{"compound": "Ga6AlInAs7Sb", "space_group": "Cm, No. 8", "system": "ε_[001] = -1%, uniaxial", "method": "r²SCAN", "calculated smallest direct gap [eV]": 0.707}
{"compound": "C14H12N2O4", "space_group": "P-1, No. 2", "method": "RS-DDH", "calculated smallest direct gap [eV]": 5.399}
{"compound": "NaP3O8", "space_group": "C2/m, No. 12", "system": "ε_[001] = -1%, uniaxial", "method": "GW (G₀W₀@HSE06)", "calculated smallest direct gap [eV]": 8.983}
{"compound": "NaBrF", "space_group": "I4/mmm, No. 139", "method": "B1WC", "calculated smallest direct gap [eV]": 2.399}
{"compound": "Sr5BiPO2", "space_group": "Cm, No. 8", "system": "in the Ba5BiPO2 lattice", "method": "HSE", "calculated smallest direct gap [eV]": 1.362, "median energy of the optical transitions [eV]": 3.548}
{"compound": "Sn2HfSSe5", "space_group": "P3m1, No. 156", "method": "rVV10", "calculated smallest direct gap [eV]": 0.736}
{"compound": "AgAlSe2", "space_group": "Pna21, No. 33", "method": "HSE", "calculated smallest direct gap [eV]": 2.434, "hole mass (harmonic mean over directions) [m_e]": 0.537, "experimental value": "AgAlSe2 (I-42d): band gap = 2.55 eV"}
{"compound": "Cs2NaSbO4", "space_group": "I-4, No. 82", "method": "GGA-PBEsol", "calculated smallest direct gap [eV]": 2.723}
{"compound": "MgPb4SSe4", "space_group": "I4/m", "system": "+0.5% biaxial strain in the (001) plane", "method": "SG4", "remark": "doubtful: the k-points may have missed a band edge, or a crossing of bands", "calculated smallest direct gap [eV]": 0.833}
{"compound": "CH4P2Te", "space_group": "P21212, No. 18", "system": "at 0.5 GPa", "method": "r2SCAN+D4", "calculated smallest direct gap [eV]": 0.940}
{"compound": "LaScAl2O6", "space_group": "P-3m1, No. 164", "method": "r²SCAN", "calculated smallest direct gap [eV]": 4.267}
{"compound": "PbCO3", "space_group": "Pmmn, No. 59", "system": "at 4 GPa", "method": "revPBE0", "calculated smallest direct gap [eV]": 6.128, "experimental value": "PbCO3 (Pnma) at ambient pressure: band gap = 4.4 eV"}